Simulation summary

Crystal & Symmetry & System & Functional & Result & experiment \\
\hline
cubic CoV & Pm-3m & uniaxially strained by +3% along [111] & r2SCAN+SOC & density of states within about 0.2 eV of the Fermi energy 0.537 states/eV per atom; maximum site-projected spin moment 1.486 μ_B; maximum absolute site-resolved orbital moment m_orb 0.039 μ_B & - \\
tetragonal AgCaTe2 & P4/mmm & - & DFT (PBEsol) & density of states within about 0.2 eV of the Fermi energy 0.482 states/eV per atom; ⟨v_F⟩ 5.360 10⁵ m/s & - \\
orthorhombic Al4NP2Sb & Pmm2 & - & v2-sregTM & density of states within about 0.2 eV of the Fermi energy 0.076 states/eV per atom & - \\
In3BP4 & R-3m & at 6 GPa & DFT (PBEsol) & density of states within about 0.2 eV of the Fermi energy 0.396 states/eV per atom & - \\
orthorhombic CoIn4 & Ibam & - & r2SCAN-L & density of states within about 0.2 eV of the Fermi energy 0.468 states/eV per atom & - \\
Hf2AlSi2 & Immm & - & r2SCAN meta-GGA & density of states within about 0.2 eV of the Fermi energy 0.389 states/eV per atom & - \\
rhombohedral Mo3Ti2 & R-3m & - & DFT (PBEsol) & density of states within about 0.2 eV of the Fermi energy 0.970 states/eV per atom & - \\
AlB2-type NbB2 & P6/mmm & - & WC & density of states within about 0.2 eV of the Fermi energy 0.347 states/eV per atom; ⟨v_F⟩ 8.173 10⁵ m/s & - \\
PdV2Se6 & C2/m & - & DFT-LDA & density of states within about 0.2 eV of the Fermi energy 0.695 states/eV per atom & - \\
cubic MoTi & Fd-3m & - & OFR2 & density of states within about 0.2 eV of the Fermi energy 1.578 states/eV per atom & - \\
trigonal Au2CdLaZn2 & P-3m1 & uniaxially strained by +0.75% along [11-20] & r2SCAN meta-GGA & density of states within about 0.2 eV of the Fermi energy 0.508 states/eV per atom; strain energy 0.378 meV/atom; longitudinal stress in uniaxial tension (+) or compression (−) 0.744 GPa & - \\
tetragonal Cu3Mo2 & P4/nmm & - & DFT-LDA & density of states within about 0.2 eV of the Fermi energy 0.604 states/eV per atom & - \\
CrRh & Pmma & +3.6% shear strain between [010] and [001] & DFT (PBEsol) & density of states within about 0.2 eV of the Fermi energy 1.003 states/eV per atom; ⟨v_F⟩ 3.464 10⁵ m/s; strain energy 6.246 meV/atom; shear component of the stress tensor 4.397 GPa & - \\
tetragonal DyRu2Si2 & I4/mmm & - & PBEsol+SOC & density of states within about 0.2 eV of the Fermi energy 1.653 states/eV per atom; maximum site-projected spin moment 4.590 μ_B; maximum absolute site-resolved orbital moment m_orb 2.631 μ_B & ordered moment 9.33 μB (for Dy) \\
monoclinic Au6HfMn & C2/m & - & r2SCAN+rVV10 & density of states within about 0.2 eV of the Fermi energy 0.339 states/eV per atom; spin polarization ratio near the Fermi energy -8.57 %; maximum site-projected spin moment 4.448 μ_B & - \\
trigonal AgAl5NiRh & P3m1 & 6 GPa & optB88-vdW & density of states within about 0.2 eV of the Fermi energy 0.221 states/eV per atom & - \\
orthorhombic Na3SbTe4 & Cmmm & - & r2SCAN meta-GGA & density of states within about 0.2 eV of the Fermi energy 0.300 states/eV per atom & - \\
trigonal HfSe3TaTe & P3m1 & - & rVV10+SOC & density of states within about 0.2 eV of the Fermi energy 0.483 states/eV per atom & - \\
orthorhombic Ba2PdPtSi4 & Amm2 & - & r2SCAN meta-GGA & density of states within about 0.2 eV of the Fermi energy 0.308 states/eV per atom & - \\
YIn4 & P21/m & - & DFT-LDA & density of states within about 0.2 eV of the Fermi energy 0.419 states/eV per atom & - \\
α-Sn & Fd-3m & +3% shear strain between [001] and [110] & r2SCAN meta-GGA & density of states within about 0.2 eV of the Fermi energy 0.041 states/eV per atom; strain energy 3.034 meV/atom; shear component of the stress tensor 0.905 GPa & - \\
tetragonal AgAs2CuN4 & I-4 & - & DFT (PBEsol) & density of states within about 0.2 eV of the Fermi energy 0.300 states/eV per atom & - \\
hexagonal CTi & P63/mmc & 6 GPa & DFT-LDA & density of states within about 0.2 eV of the Fermi energy 0.259 states/eV per atom; ⟨v_F⟩ 4.277 10⁵ m/s & - \\
bcc Fe & Im-3m & - & DFT (PBEsol) & density of states within about 0.2 eV of the Fermi energy 0.954 states/eV per atom; ⟨v_F⟩ 4.169 10⁵ m/s; spin polarization ratio near the Fermi energy 43.90 %; maximum site-projected spin moment 2.071 μ_B; magneto-crystalline anisotropy energy per atom (positive values indicate an easy axis) 0.000 meV/atom; volumetric magnetocrystalline anisotropy K_mc (positive for easy axis, negative for easy plane) 0.000 MJ/m³ & ordered moment 2.2 μB (for Fe, neutron scattering), magnetic anisotropy constant 0.05 MJ/m³ (α, 298 K) \\